Simulation summary

[WC] ScIn3O6 (#146), biaxial ε_∥ = -1.5%, (0001) plane: atomic volume = 12.5 Å^3/atom
[RPBE] Ga2Al2As3Bi (Pm), -0.5% uniaxial strain along [100]: computed E_gap = 0.00 eV
[PBE+D4] GaBNP (#187), biaxial ε_∥ = +2.4%, (0001) plane: atomic volume = 15.2 Å^3/atom
[SevenNet-l3i5 (machine-learned potential)] NaLiY2Se4 (#8): frequency of the lowest Γ-point optical mode (negative values denote imaginary frequencies) = 63.89 cm-1
[DFT (LDA)] tellurium (#221): atomic volume = 31.4 Å^3/atom; vs lab value: Te (P3121): volume 33.99 Å³/atom (diffraction)
[DFT-r2SCAN] GeZrO4 (#31): effective mass of electrons = 0.42 m0
[WC] MoVS4, sheet: E_vac − E_F = 5.92 eV
[DFT-PBEsol] VTaC2 (#174), under 10 GPa: atomic volume = 10.1 Å^3/atom
[BLYP] titanium nitride (#194) (remark: doubtful: it includes the strain energy of another functional's geometry): formation energy = -1.86 eV per atom; vs lab value: TiN (NaCl type, Fm-3m): formation enthalpy -1.76 eV/atom
[DFT-PBE] PtPdSi2 (#31), under 6 GPa: D(E) averaged from about 0.2 eV below to about 0.2 eV above E_F = 0.234 states/eV per atom
[r2SCAN+D4] Sb2Se2Te, 2D sheet, +1.5% in-plane uniaxial strain perpendicular to the shortest lattice vector: computed E_gap = 0.91 eV
[DFT-r2SCAN] Hf2ZrMoN4 (#99), under 6 GPa: atomic volume = 11.2 Å^3/atom
[DFT-PBE] ordered Ge1.5Si1.5N4 (#5), +2.4% (010) biaxial strain, out-of-plane dimension fixed: average of the two in-plane principal stresses (tension taken as positive) = 10.73 GPa
[DFT (LDA)] Ti4CoNiCu2 (P4mm), +3.6% biaxial strain in the (110) plane: D(E) averaged from about 0.2 eV below to about 0.2 eV above E_F = 0.998 states/eV per atom, spin polarization near the Fermi level = -16.84 %, largest atomic spin magnetic moment = 0.774 μ_B
[PW91] AgP2BiSe6, 2D sheet (remark: doubtful): EA = 4.34 eV
[PET-MAD-S 1.6+D3(BJ) (machine-learned potential)] YScN2 (#12): formation energy = -2.13 eV per atom
[PBE+U] EuIr2As2 (#154): unit-cell parameter a = 7.023 angstrom, unit cell dimension c = 7.379 angstrom
[DFT-PBEsol] ordered MnS0.5Se0.5 (#12), -0.8% strain applied along the [001] axis: maximum distance from S to its first-shell neighbors = 2.535 angstrom, mean strain normal to the load axis = 0.221 %
[DFT-PBEsol] Ca2SnZrO6 (#225), under 5 GPa: atomic volume = 13.0 Å^3/atom
[DFT-PBE] calcium iron hydride (#225): frequency of the lowest Γ-point optical mode (negative values denote imaginary frequencies) = 205.6 cm-1
[DFT-PBEsol] TaWMoN3 (P-6m2): computed E_gap = 0.00 eV
[PBE+U] Zn3InMnO6 (#8): unit-cell parameter a = 5.832 angstrom, lattice constant b = 3.396 angstrom, unit cell dimension c = 13.90 angstrom, β angle of the conventional unit cell = 98.00 degrees
[DFT-PBEsol] silicon pyrophosphate (#176), +2% (0001) biaxial strain, out-of-plane dimension fixed: effective mass of electrons = 0.54 m0
[DFT-PBE] Nb2MoWS8, sheet, -0.5% biaxial strain in its plane: average distance from each atom to its closest neighbor = 2.436 angstrom, thickness between the outermost atoms = 3.173 angstrom, shortest center-to-vertex distance in the W coordination polyhedron = 2.422 angstrom, maximum distance from W to its first-shell neighbors = 2.425 angstrom